Computed values

Sr$_6$In$_2$O in Fm-3m by hybrid DFT (HSE06) (remark: without LO-TO splitting) => highest zone-center phonon frequency 253 cm-1
Zr$_2$NiRu in Pmc2$_1$ by DFT (r2SCAN) => volume 17.3 Å³/atom
BaPt$_3$Ge in I4mm, in the BaAu$_3$Ge lattice by optB88-vdW => density of states within about 0.2 eV of the Fermi level 0.632 states/eV per atom
Al$_2$SbAsS$_6$Se$_2$ in P1 by TPSSh => computed band gap 2.46 eV
InAl4PSb4 in I-4 by mBJ => computed smallest direct gap 1.998 eV
NaCu$_3$S$_2$ in R-3m by DFT (r2SCAN) => volume 16.3 Å³/atom
TaTi$_3$O$_8$ in R-3 by DFT (r2SCAN) => density 6.318 g/cm³, mean distance to the nearest neighbour 1.997 Å, lattice constant a 6.901 Å, lattice constant c 8.651 Å, mean distance from the Ti site to its 6 nearest neighbours 2.012 Å
Ba$_3$In$_2$O$_6$ in I4/mmm by vdW-DF2 => refractive index at 589 nm 2.282, extinction coefficient at 589 nm 0.236, refractive index at 193 nm 1.845, extinction coefficient at 193 nm 1.000
YF$_3$ in P6$_3$/mmc by HSE06+BSE => binding energy of the lowest direct exciton 1.748 eV, energy of the lowest bright exciton 8.241 eV, refractive index at 589 nm with excitons 1.673; vs expt.: YF3 (Pnma): refractive index 1.46 (at 2500 nm)
ordered Hf$_{0.5}$Ti$_{0.5}$Rh$_3$In$_2$ in Amm2, -2% (001) biaxial strain by PET-MAD-S 1.6 (machine-learned potential) (remark: doubtful: it relaxed to a cell whose proportions differ from the given one's by over 8%) => volume 16.1 Å³/atom
CaH2 in P42/mnm by DFT-PBEsol => computed band gap 2.55 eV
Sr$_2$TiOsO$_6$ in Fm-3m by DFT-PBEsol => density of states within about 0.2 eV of the Fermi level 0.484 states/eV per atom, shear modulus (Hill average) 96.52 GPa, Young's modulus (Hill average) 249.2 GPa, elastic constant C11 371.3 GPa, elastic constant C12 112.2 GPa, elastic constant C44 79.14 GPa
Sc$_2$SeTe$_2$ in R3m, -1.2% (0001) biaxial strain by r²SCAN+rVV10 => volume 27.5 Å³/atom
Ag$_2$ZnSi$_2$ in C2/m by WC => computed band gap 0.00 eV
Ir$_7$Al in I4/mmm by HSE12 => computed band gap 0.00 eV
ordered SnS$_{0.5}$Se$_{0.5}$ in R3m by rVV10 => formation energy -0.48 eV/atom
Pu$_3$Ga in P4mm by DFT-PBEsol => net magnetic moment 0.00 μB/atom
YAuSTe in R-3m by MACE-MPA-0 (machine-learned potential) (remark: doubtful: it includes the strain energy of another functional's geometry) => formation energy -1.12 eV/atom
LiLa$_2$FeO$_6$ in R-3, uniaxial [0001] strain of +0.75% by DFT (r2SCAN) (remark: not the ground state) => volume 11.2 Å³/atom
D1a MoNi$_4$ by DFT-PBEsol => volume 11.2 Å³/atom; vs expt.: volume 11.66 Å³/atom (diffraction)
K5CoSeO2 in P4/mmm by DD-r²SCANH => net magnetic moment 0.22 μB/atom
Pd9CoSn2 in P4/mmm by DFT-PBEsol => net magnetic moment 0.29 μB/atom
FeCo$_3$Pd$_3$ in Imm2, P = 8 GPa by DFT (r2SCAN) (remark: doubtful: the cell's symmetry or starting geometry may have kept it from a lower structure) => net magnetic moment 1.38 μB/atom
ScLu$_2$TaO$_7$ in Cmcm by MACE-MPA-0 (machine-learned potential) => bulk modulus 176 GPa